Computed values

Within PET-OMAD-S (machine-learned potential), cinnabar-type CdTe is found to have an average volume per atom of 30.4 A^3/atom. In the lab, CdTe (F-43m) shows a volume of 34.01 Å³/atom (diffraction).
A 2D sheet of HfSe₂ (two layers, turned 180°, Se over Hf) was studied in DFT-PBE (remark: doubtful), where its E_vac − E_VBM equals 5.50 eV.